Simulation summary

Formula; Space group; Case; Functional; Remark; Result; expt.
AuCaSbSr; F4̄3m; -; MACE-MPA-0 (machine-learned potential); -; "shear modulus (Hill average) 18.77 GPa; Young's modulus (Hill average) 48.33 GPa; elastic constant C11 76.18 GPa; elastic constant C12 18.82 GPa; elastic constant C44 14.04 GPa; Poisson's ratio (Hill average) 0.288"; -
HfAuZnIn; F-43m; -; GGA-PBEsol; doubtful: two programs disagree under PBEsol; electron-phonon coupling constant λ 0.498; -
CsCl-type RhIn; Pm-3m; -2% biaxial strain in the (001) plane; HSE06 hybrid DFT; -; volume 16.4 Å³/atom; unstrained RhIn (Pm-3m): volume 16.32 Å³/atom (diffraction)
BaS₂; I4/mcm; -; SCAN; -; calculated smallest direct gap 2.082 eV; -
CaCl₃Cs₂I; Immm; -; PET-MAD-S 1.6 (machine-learned potential); doubtful: the cell and its end members may not have kept one structure; energy of mixing from Cs2CaI4 and Cs2CaCl4 in the I4/mmm structure 61.14 meV/atom; -
ClCs₄I₄Tl; I4; +0.8% uniaxial strain along [100]; HSE06 hybrid DFT; without LO-TO splitting; highest zone-center phonon frequency 101 cm-1; -
BiCuO₄; Cmmm; +1% biaxial strain in the (001) plane, other dimensions held; GGA-PBEsol; -; "density of states within about 0.2 eV of the Fermi level 0.398 states/eV per atom; energy relative to the unstrained cell 2.396 meV/atom; mean in-plane stress, positive in tension 3.160 GPa"; -
AlCsTe₂; C2/c; -; AM05; -; volume 42.2 Å³/atom; -